{"compound": "CeSnO4", "space_group": "R-3m", "system": "1 + 1 superlattice", "method": "PET-OMat-S (machine-learned potential)", "average volume per atom [Å3/atom]": 12.6}
{"compound": "orthorhombic SrCaCo4Ga4", "space_group": "F222", "system": "periodic 1/1 multilayer", "method": "WC", "remark": "doubtful: it includes the strain energy of another functional's geometry", "E_form [eV atom⁻¹]": -0.24}
{"compound": "tetragonal MgPbP2", "space_group": "I-42d", "method": "TASK", "computed band gap [eV]": 1.32}
{"compound": "Be4IrAl", "space_group": "F-43m", "method": "RPA@r2SCAN", "E_form [eV atom⁻¹]": -0.61}
{"compound": "Nb2GaC", "space_group": "R3m", "method": "vdW-DF3-opt1", "D(E) averaged from about 0.4 eV below to about 0.4 eV above EF [states/eV per atom]": 0.370}
{"compound": "orthorhombic MgGeSbAs", "space_group": "I212121", "system": "periodic 1/1 multilayer", "method": "GLLB-SC", "hole effective mass (harmonic mean over directions) [m₀]": 0.174}
{"compound": "Pb2Bi2S5", "system": "freestanding sheet, two monolayers stacked with a 180° twist, sulfur above deeper-lying sulfur", "method": "sX-LDA", "remark": "doubtful: the run may have ended in a false, metastable or unconverged electronic or spin state", "electron affinity χ [eV]": 5.58}
{"compound": "orthorhombic CaPb2Te3", "space_group": "Immm", "method": "SevenNet-0 (machine-learned potential)", "average volume per atom [Å3/atom]": 34.8}
{"compound": "tetragonal Sr2Ag2Pd2ZnGe3", "space_group": "P-4m2", "system": "periodic 1/1 multilayer", "method": "PET-OMAD-S (machine-learned potential)", "polycrystalline shear modulus in the Voigt-Reuss-Hill approximation [GPa]": 27.52, "modulus of elasticity (Hill average) [GPa]": 74.12, "elastic stiffness constant C11 [GPa]": 127.0, "elastic stiffness constant C12 [GPa]": 36.30, "elastic stiffness constant C13 [GPa]": 72.14, "elastic stiffness constant C33 [GPa]": 115.0}
{"compound": "tetragonal Cr6CuPt", "space_group": "P-4m2", "system": "periodic 2/2 multilayer", "method": "optB86b-vdW", "computed band gap [eV]": 0.00}
{"compound": "Fe3CoPd2", "space_group": "P2/m", "method": "PET-OMat-S (machine-learned potential)", "average volume per atom [Å3/atom]": 13.1}
{"compound": "orthorhombic ZrRh", "space_group": "Cmmm", "method": "BEEF-vdW", "average volume per atom [Å3/atom]": 18.0, "experimental value": "ZrRh (Pm-3m): volume = 17.89 Å³/atom (diffraction)"}
{"compound": "CrSCl", "system": "sheet, two layers, parallel, Cl over Cr", "method": "LAK", "remark": "doubtful", "ionization potential (IP) [eV]": 7.20}
{"compound": "tetragonal LiCa2CuO4", "space_group": "P4/mmm", "method": "HSEsol", "computed band gap [eV]": 1.75}
{"compound": "cubic Cu3FeS4", "space_group": "P-43m", "method": "LDA", "average volume per atom [Å3/atom]": 17.3}
{"compound": "tetragonal TaNbAu6Zn4", "space_group": "P4/mmm", "system": "periodic 2/2 multilayer", "method": "MACE-MPA-0 (machine-learned potential)", "average volume per atom [Å3/atom]": 16.6}
{"compound": "InGaP2", "space_group": "P3m1", "system": "1 + 1 superlattice", "method": "LDA", "average volume per atom [Å3/atom]": 22.3}
{"compound": "Sc2CuAl3", "space_group": "P3m1", "method": "LDA", "remark": "doubtful: it includes the strain energy of another functional's geometry", "E_form [eV atom⁻¹]": -0.43}
{"compound": "tetragonal La2Lu2Si2O", "space_group": "I4/mmm", "method": "optPBE-vdW", "remark": "doubtful: it includes the strain energy of another functional's geometry", "E_form [eV atom⁻¹]": -1.39}
{"compound": "FeB-type ZrGe", "method": "r²SCAN", "E_form [eV atom⁻¹]": -0.88}
{"compound": "hexagonal Cr2CN", "space_group": "P-6m2", "system": "periodic 1/1 multilayer", "method": "PET-OMat-S (machine-learned potential)", "E_form [eV atom⁻¹]": -0.29}
{"compound": "tetragonal Rh3Pt", "space_group": "I4/mmm", "method": "PBEsol", "average volume per atom [Å3/atom]": 13.9}
{"compound": "monoclinic Ba3STeSe", "space_group": "P2/m", "system": "periodic 1/1 multilayer", "method": "WC", "hole effective mass (harmonic mean over directions) [m₀]": 0.359}
{"compound": "tetragonal Rb2CuAuC4", "space_group": "P4/mmm", "system": "periodic 1/1 multilayer", "method": "r²SCAN", "E_form [eV atom⁻¹]": 0.12}
{"compound": "hexagonal Ir4GaSn2Pb", "space_group": "P-6m2", "system": "periodic 1/1 multilayer", "method": "HSE06", "D(E) averaged from about 0.4 eV below to about 0.4 eV above EF [states/eV per atom]": 0.306}
{"compound": "tetragonal Zr8NiPtGa2", "space_group": "P422", "method": "r²SCAN", "average volume per atom [Å3/atom]": 19.9}
{"compound": "TaNbCSe2", "system": "sheet, two layers, turned 180°, Se over C", "method": "r2SCAN+D3(BJ)", "remark": "doubtful", "WF [eV]": 5.15}
{"compound": "In8BiSb", "space_group": "P-3m1", "system": "2 + 2 superlattice", "method": "MACE-MPA-0 (machine-learned potential)", "average volume per atom [Å3/atom]": 28.2}
{"compound": "orthorhombic CoPdB2", "space_group": "Pmc21", "system": "periodic 1/1 multilayer", "method": "HSE06", "D(E) averaged from about 0.4 eV below to about 0.4 eV above EF [states/eV per atom]": 0.314}
{"compound": "trigonal Pb2H2O2ClBr", "space_group": "P3m1", "method": "PBEsol", "elastic stiffness constant C33 [GPa]": 70.31, "elastic stiffness constant C44 [GPa]": 11.46, "max. Γ phonon freq. (computed cell) [cm-1]": 3585, "median of the energy distribution of optical transitions [eV]": 5.810, "Voigt-Reuss-Hill Poisson ratio ν_VRH": 0.370, "longitudinal wave velocity of the polycrystalline aggregate [km s⁻¹]": 3.083}
{"compound": "rhombohedral Ti2GaZn3", "space_group": "R-3m", "method": "LDA", "D(E) averaged from about 0.4 eV below to about 0.4 eV above EF [states/eV per atom]": 0.969, "maximum local spin moment [μB]": 0.000}
{"compound": "orthorhombic YCoFeSiGe", "space_group": "Pmn21", "system": "periodic 2/2 multilayer", "method": "r2SCAN-L", "D(E) averaged from about 0.4 eV below to about 0.4 eV above EF [states/eV per atom]": 0.580}